{"formula": "NaInS2", "sg": "R-3m", "xc": "PET-OMAD-S (machine-learned potential)", "remark": "without LO-TO splitting", "ω_max(Γ) [cm^-1]": 278, "expt.": "NaInS2 (rhombohedral layered, R-3m): highest zone-centre phonon = 293 cm⁻¹ (film, 300 K, Raman)"}